Simulation summary

We ran r²SCAN on Hg2SnGeSb4 (space group I-4) and found that its softest optical mode frequency at q = 0 (negative if unstable) is 20.09 cm^-1. We ran optB86b-vdW on the francium lutetium telluride FrLuTe2 (space group P63/mmc) and found that its volume is 38.1 Å3/atom. When BaSrBiSbO6 (space group Cm) is calculated with r²SCAN (remark: doubtful: the cell and its end members may not have kept one structure), the E_mix (ref. Ba2BiSbO6 and Sr2BiSbO6, both C2/m) is 8.427 meV/atom. We ran HSE06 on BeCd3S2Se2 (space group R3m) and found that its unit-cell parameter a is 4.068 Å, its lattice constant c is 40.46 Å, its volumetric mass density is 4.882 g/cm^3 and its avg. NN distance r_NN is 2.417 Å. We ran GGA-PBEsol on the potassium calcium tantalum oxide KCa2TaO5 (space group Immm) and found that its softest optical mode frequency at q = 0 (negative if unstable) is 90.98 cm^-1, its average electronic part of the relative permittivity is 4.017 and its directionally averaged long-wavelength refractive index is 2.004. When KBrCl2 (space group P63/mmc) (on the lattice of RbBrCl2) is calculated with r²SCAN, the calculated E_g (direct) is 2.752 eV. We ran PET-OMat-S (machine-learned potential) on Mo2AlRh intermetallic (space group Cmmm) and found that its Voigt–Reuss–Hill shear modulus is 61.62 GPa, its VRH-averaged elastic modulus E is 168.7 GPa, its polycrystalline Poisson's ratio ν (Hill average) is 0.368, its isotropic aggregate V_P is 5.764 km/s, its shear sound speed (polycrystalline) is 2.630 km/s and its Debye temperature (elastic) is 357.9 K. When Hg3Zn3S4Se2 (space group P3m1) is calculated with GGA-PBEsol, the compression modulus is 63 GPa. When the calcium palladium antimonide Ca2Pd3Sb (space group R-3m) is calculated with GGA-PBEsol, the room-temperature resistivity is 14.9 μΩ·cm. When AuIrS2 (space group R-3m) (+2% uniaxial strain along [0001]) is calculated with HSE06, the volume is 19.3 Å3/atom. When CaTlO6Br (space group P312) (on the lattice of CaTlO6I) is calculated with r²SCAN, the softest optical mode frequency at q = 0 (negative if unstable) is 53.29 cm^-1. When beta-gallium monosulfide (space group P63/mmc) is calculated with r²SCAN+D3(BJ), the volume is 21.5 Å3/atom. Experimentally, it has a volume of 21.57 Å³/atom (diffraction). When the magnesium zinc nitride Mg2ZnN2 (space group C2/m) is calculated with r²SCANh, the calculated E_g (direct) is 1.707 eV. We ran HSE12 on trigonal Se (space group P3121) (at 2 GPa) and found that its calculated E_g (direct) is 1.583 eV. Experiment gives Se (P3221) at ambient pressure a smallest direct gap of 1.95 eV (at an unstated temperature). We ran r²SCAN+rVV10 on VCrTi2Ta2C6 (space group C2) (remark: doubtful) and found that its electronic density of states near the Fermi level (within about 0.4 eV) is 0.313 states/eV per atom, its spin polarisation in the vicinity of the Fermi level is -10.87 % and its largest on-site spin moment is 2.130 μ_B. When TiZrTaSe6 (space group P3m1) (+0.75% biaxial strain in the (0001) plane) is calculated with HSE12, the calculated band-gap energy is 0.00 eV. When ordered Ta0.6Nb0.4 (space group I4/mmm) is calculated with GGA-PBEsol, the electronic density of states near the Fermi level (within about 0.2 eV) is 1.457 states/eV per atom, the Voigt–Reuss–Hill shear modulus is 57.12 GPa, the VRH-averaged elastic modulus E is 156.3 GPa, the elastic modulus C11 is 282.8 GPa, the elastic modulus C12 is 158.0 GPa and the elastic modulus C13 is 152.5 GPa. When In2BP3 (space group I-4m2) (+3% uniaxial strain along [001]) is calculated with r²SCAN, the softest optical mode frequency at q = 0 (negative if unstable) is 58.47 cm^-1, the directionally averaged lattice thermal conductivity κ_L at 300 K is 14.68 W m-1 K-1, the κ_ph(300 K) perpendicular to the c axis is 15.57 W m-1 K-1 and the isotropic average of the lattice thermal conductivity tensor at 300 K in the absence of isotopic disorder is 14.75 W m-1 K-1. We ran LDA on chalcopyrite lithium gallium diselenide and found that its largest normal-mode wavenumber at the simulation cell's Brillouin-zone center is 365.5 cm^-1. We ran GGA-PBEsol on the cesium rubidium sodium arsenide Cs2RbNa3As2 (space group R-3m) (remark: doubtful: the cell and its end members may not have kept one structure) and found that its E_mix (ref. Cs3Na3As2 and Rb3Na3As2, both R-3m) is 13.35 meV/atom. We ran HSE06 on Pt2AgCu5 intermetallic (space group P4/mmm) and found that its calculated band-gap energy is 0.00 eV. We ran r²SCAN on the titanium iridium iron germanide TiIrFeGe (space group I-4m2) and found that its softest optical mode frequency at q = 0 (negative if unstable) is 133.5 cm^-1. We ran r²SCAN on Au5Cu intermetallic (space group P-62m) (on the lattice of Au5Ag) and found that its ρ_ab (phonon-limited, 300 K) is 6.143 μΩ·cm, its 300 K lattice-scattering resistivity along c is 7.306 μΩ·cm, its λ_ep is 0.366 and its electron mean free path at 300 K is 14.90 nm. When WAg3 intermetallic (space group Pmmm) is calculated with PET-OMAD-S (machine-learned potential), the compression modulus is 160 GPa. We ran SevenNet-l3i5+D3(BJ) (machine-learned potential) on the scandium gallium aluminum nitride ScGaAl2N4 (space group Cm) (-2% uniaxial strain along [001]) and found that its E_strained − E_unstrained is 2.933 meV/atom and its uniaxial stress (tension positive) is -3.987 GPa. When TiWGe (space group P4/nmm) is calculated with PET-OMAD-S (machine-learned potential) (remark: without LO-TO splitting), the highest optical phonon frequency at Γ is 398 cm^-1. When AgLa2Y intermetallic (space group I-4m2) is calculated with mBEEF, the volume is 29.7 Å3/atom. We ran PET-OMat-S (machine-learned potential) on RuB2 (ruthenium diboride) (space group Pmmn) and found that its softest optical mode frequency at q = 0 (negative if unstable) is 167.1 cm^-1. We ran GGA-PBEsol on In3GaSeS3 (space group Pm) (remark: doubtful: it relaxed to a cell whose proportions differ from the given one's by over 8%) and found that its volume is 22.9 Å3/atom. We ran mBEEF on the strontium palladium phosphide SrPd2P4 (space group I4/mmm) (remark: doubtful: it includes the strain energy of another functional's geometry) and found that its ΔH_f is -0.68 eV atom⁻¹. We ran r²SCAN on NaSnH (space group Ama2) and found that its softest optical mode frequency at q = 0 (negative if unstable) is 36.50 cm^-1. We ran PBEsol+DMFT on WCo intermetallic (space group P4/mmm) and found that its largest lasting magnetic moment of any d shell in the paramagnetic regime is 0.150 μ_B, its max. instantaneous d moment is 1.470 μ_B and its quasiparticle mass enhancement factor m*/m_b is 1.277.